DFT results

At the Hartree-Fock level, Hg₃TeSe₂ (Cmc2₁) shows a theoretical band gap of 5.7 eV. At the HSE06 level, FeSbTe (P21/c) (+2.25% uniaxial strain along [100], other dimensions held) shows a theoretical band gap of 0.7 eV. According to HSE06, calcium squarate (I4₁/amd) has an atomic volume of 14 Å3/atom. According to evGW0@r2SCAN, fluorite-type SiO2 (Fm-3m) has a theoretical minimum vertical band gap of 3.737 eV. In experiments on SiO2 (P42/mnm), the optical gap is 8.75 eV (single crystal, 290 K, optical absorption threshold).